First-principles data

Within MACE-MPA-0 (machine-learned potential), Sc2O2S (P-3m1) is found to have an average volume per atom of 14 Å3/atom. When Sc2O2S (P63/mmc) is measured, the volume is 13.43 Å³/atom (diffraction).